Simulation summary

## Mg2GaPN4 [Pc], against: CdTe
G0W0@r2SCAN results
calculated Eg^QP (G₀W₀): 5.48 eV

## tetragonal Sr2MgTeO6(001) slab
r2SCAN+U+rVV10 results
ionization energy: 4.3 eV

## tetragonal lead tetroxide
r2SCAN+rVV10 results
formation energy from the elements: -1.2 eV per atom
expt.: formation enthalpy = -176 kcal/mol (298 K)

## tetragonal Tl5Ag4Te4 [I4/m], V_Ag^{0}, Ag-rich chemical potentials
r2SCAN+rVV10 results
ΔEf: -0.2 eV

## defect pyrochlore CsW2O6
DFT-PBEsol results
cell volume per atom: 15 Å^3/atom

## olivine-type CaYGaO4(301) slab
DFT (r2SCAN) results
surface energy: 1.2 J/m2

## tetragonal Pt3Ga(101) slab [P4/mbm]
DFT (r2SCAN) results
E_ads of CO (r2SCAN): -1.99 eV

## CaMgS2 [R-3m]
an estimate of Ce³⁺'s light (PBEsol ΔSCF and a learned potential's force constants) results
estimated Stokes shift of the Ce³⁺ emission: 0.18 eV
estimated FWHM of each of the two Ce³⁺ emission bands at 300 K: 169 meV

## tetragonal Ti3Ni4Sb4 [I-42m]
DFT (r2SCAN) results
total magnetic moment per atom: 0.0 μB/atom

## Fe5Ga3 [Cmmm]
DFT (r2SCAN) results
calculated density: 7.98 g/cc
decomposition energy ΔEd (compound minus competing phases): 27 meV per atom
E_coh per atom: 4.07 eV per atom
D(EF): 0.36 per eV per atom

## fluorite-type nickel disilicide
r2SCAN with the RPA's correction results
mean formation energy of a set of vacancies (RPA-corrected): 0.65 eV

## tetragonal Ni3Pt7 [P4/mmm]
DFT (r2SCAN) results
cell volume per atom: 14 Å^3/atom